InScN2 (space group P3m1), -2% uniaxial strain along [1-100] by DFT (PBEsol) → average lateral strain 0.775 %
MnRuPt2Ni4 (space group No. 25) by PET-OMat-S (machine-learned potential) → E_f -0.08 eV atom⁻¹
TiPtSi2 (space group Pmn21), +1.5% biaxial strain in the (001) plane by SevenNet-l3i5 (machine-learned potential) → strain energy 2.995 meV atom⁻¹, average in-plane stress (σ_xx + σ_yy)/2 (tensile > 0) 2.038 GPa
2H-AlN, +1% uniaxial strain along [0001] by DFT (PBE) → lowest zone-center optical phonon frequency (negative if imaginary) 234.9 cm-1
ordered Ge0.75Si0.25O2 (space group No. 47) by DFT (PBE) → atomic volume 9.3 Å³ per atom
NbAl5 (space group P6322) by r2SCAN meta-GGA → density ρ 3.948 g/cm^3, mean nearest-neighbor separation 2.788 Å, lattice constant a 4.964 Å, length of lattice vector c 8.980 Å, average distance from the Nb site to its 12 nearest neighbors 2.827 Å
LaNbO4 (space group No. 115) by r2SCAN meta-GGA (remark: doubtful) → m_h* (harmonic average over directions) 5.944 m_e
γ-MoC (space group P-6m2) by DFT (PBEsol) → lowest zone-center optical phonon frequency (negative if imaginary) 552.1 cm-1
Rb4MgMn3F12 (space group No. 229) by PBE+U → maximum local spin moment 4.670 μ_B
In3Ga2N3As2 (space group No. 44) by PET-OMat-S (machine-learned potential) → G_H 31.40 GPa, Young's modulus E in the Hill approximation 84.21 GPa
α-Sn by DFT-LDA → bulk modulus K 46 GPa [experiment: bulk modulus = 43 GPa (diamond cubic (alpha))]
LiAgAsCl (space group No. 59) by DFT (PBEsol) → lattice constant a 4.676 Å, cell length b 4.684 Å, length of lattice vector c 7.188 Å, density ρ 4.750 g/cm^3, mean nearest-neighbor separation 2.478 Å
ordered GeZr0.5Hf0.5O3 (space group No. 25) by DFT-LDA (remark: doubtful: it includes the strain energy of another functional's geometry) → E_f -2.68 eV atom⁻¹
Sr2ZrRuO6 (space group No. 87), +2% biaxial strain in the (001) plane by MACE-MPA-0 (machine-learned potential) → strain energy 8.514 meV atom⁻¹, average in-plane stress (σ_xx + σ_yy)/2 (tensile > 0) 4.981 GPa
ordered Ti1.5Hf1.5N4 (space group No. 44) by PET-OMAD-S (machine-learned potential) → atomic volume 11.8 Å³ per atom
Pd2Au3Cu2Si3 (space group P2/m) by PET-OMat-S (machine-learned potential) (remark: without LO-TO splitting) → highest-frequency Γ mode without LO–TO splitting 357 cm-1
LiAgP2S6 (space group No. 5) by DFT (PBEsol) → atomic volume 20.2 Å³ per atom
ordered Mg0.5Zn0.5O (space group No. 160), at 8 GPa by DFT-LDA → atomic volume 11.0 Å³ per atom
MoPI (space group No. 187), at 1.5 GPa by SCAN → density of states within about 0.2 eV of the Fermi energy 0.742 states/eV per atom
elpasolite Cs2NaYCl6 by DFT (PBEsol) → atomic volume 30.0 Å³ per atom [experiment: volume = 30.97 Å³/atom (diffraction)]
ordered Sn0.5Ge0.125Si0.375 (space group No. 25) by r2SCAN meta-GGA → lattice constant a 4.242 Å, cell length b 4.278 Å, length of lattice vector c 12.10 Å, density ρ 4.777 g/cm^3, mean nearest-neighbor separation 2.571 Å, smallest first-neighbour distance of tin 2.600 Å
HfWCN (space group No. 156) by SevenNet-l3i5 (machine-learned potential) (remark: without LO-TO splitting) → highest-frequency Γ mode without LO–TO splitting 751 cm-1
PbCaZr2O6 (space group No. 123) by RPBE (remark: doubtful: it includes the strain energy of another functional's geometry) → E_f -2.64 eV atom⁻¹
10H-ZnS (space group P63mc) by DFT-LDA → m_e* 0.15 m_e [experiment: ZnS (phase not stated): electron mass = 0.28 m_e (300 K)]
cubic SrTiO3 by r2SCAN meta-GGA (remark: doubtful) → lowest zone-center optical phonon frequency (negative if imaginary) 64.03 cm-1
Ba3Ti2SnO9 (space group No. 65), +2.25% shear strain between [010] and [100] by PBE+U (remark: doubtful) → m_h* (harmonic average over directions) 1.171 m_e
CdI2-type MgBr2, +1% biaxial strain in the (0001) plane by PBE+D3 → calculated smallest valence-to-conduction band gap at the same k-point 4.171 eV [experiment: unstrained MgBr2 (P-3m1): band gap = 8.2 eV]
Ni (space group No. 225) by DFT-LDA → C11 353.4 GPa, C12 212.1 GPa, C44 156.8 GPa, Poisson's ratio (Hill) 0.308, longitudinal sound speed in the polycrystalline material 6.520 km s⁻¹, speed of sound (shear waves, polycrystal) 3.432 km s⁻¹ [experiment: C11 = 250 GPa (298 K), C12 = 147.3 GPa (cubic, single crystal, 298 K), C44 = 124.7 GPa (cubic, single crystal, 298 K), Poisson's ratio = 0.3 (annealed), longitudinal speed of sound = 5.8 km/s (isotropic material), transverse speed of sound = 2.96 km/s (polycrystal, 293 K)]
PdRu3Ge2Si2 (space group No. 6) by DFT (PBEsol) → density of states within about 0.2 eV of the Fermi energy 0.424 states/eV per atom
TiFe5Co6 (space group No. 10), +0.75% shear strain between [001] and [010] by DFT-LDA → maximum local spin moment 2.580 μ_B, strain energy 0.233 meV atom⁻¹, shear stress 0.944 GPa
PbO, sheet, +1.5% biaxial strain in its plane by DFT (PBE) → conduction band minimum below the vacuum level 2.12 eV
ordered Ta0.75Nb0.25C (space group No. 166), +1.5% biaxial strain in the (0001) plane by DFT-LDA → relative change in the (0001) interplanar spacing -1.167 %